Computed values

Mg17Al11Sn [Cm, #8] / r2SCAN / E_form: -0.01 eV/atom
Hf15TcO32 [Cm, #8] / r2SCAN / atomic volume: 9.9 Å³ per atom
NaInW2O8 [P2/c, #13] / r²SCAN+rVV10 / modulus of rigidity (G): 48 GPa / Young's modulus E: 125 GPa
NaCuTiS3 [Pnma, #62] / r2SCAN / E_form: -1.25 eV/atom
NpPd2Si2 [I4/mmm, #139] / r2SCAN / highest magnetic moment on any atom: 3.72 Bohr magnetons / magnetisation μ_0M: 0.00 T / unsigned degree of spin polarisation at E_F: 0.00 % / energetic preference for ferromagnetism over the lowest-lying alternative ordering: -28 meV per magnetic atom
Hf6PtAl2 [P-62m, #189], pH: 7 / a Pourbaix diagram (r²SCAN, with tabulated energies of ions and oxides) / energy above the Pourbaix hull at pH = 7 and E = 1.23 V: 8.94 eV/atom / fraction of atoms, not counting oxygen and hydrogen, that pass into solution or the gas phase at pH 7 and a potential of 1.23 V: 0.00 % / volume of oxygen-bearing solid decomposition products relative to the original volume at 1.23 V and pH 7: 1.8
Ag8InAl7O16 [P1] / r²SCANh / atomic volume: 13.1 Å³ per atom
LiScTeSe [P3m1, #156] / r²SCAN+rVV10 / atomic volume: 25.2 Å³ per atom
Zn5In2Te8 [I-4m2], (100) surface / r²SCAN+rVV10 / ionization potential (IP): 5.41 eV
CdZnSn2As4 [I-4] / r²SCAN+rVV10 / density ρ: 5.61 g cm⁻³ / decomposition energy (negative if stable): 6 meV atom⁻¹ / cohesion energy: 2.98 eV/atom
3C-SiC [F-43m] / r2SCAN / ε_inf: 6.52 / min ω_opt(Γ): 799 cm⁻¹ / highest zone-centre phonon wavenumber with the longitudinal-optical (LO) correction: 979 cm⁻¹; vs measured: electronic permittivity 6.52 (3C, index squared extrapolated to zero photon energy, refractive index extrapolation)
Rh2Zn2B [Cmcm, #63] / r2SCAN / modulus of rigidity (G): 70 GPa / Young's modulus E: 186 GPa
gamma-CuBr / the study of doping limits (r²SCAN, against HSE06's band edges) / n-type dopability limit below the conduction-band minimum (CBM): 1.88 eV
Sc3PN [Cmcm] / r²SCAN+rVV10 / atomic volume: 15.6 Å³ per atom
Te [I4/mmm] / r²SCAN+D4 / E_form: 0.18 eV/atom; vs measured: Te (amorphous): formation enthalpy 2.7 kcal/mol (298 K, amorphous precipitate)
β-Ge3N4 [P63/m, #176] / HSE06 / magnetic moment per atom: 0.00 μ_B/atom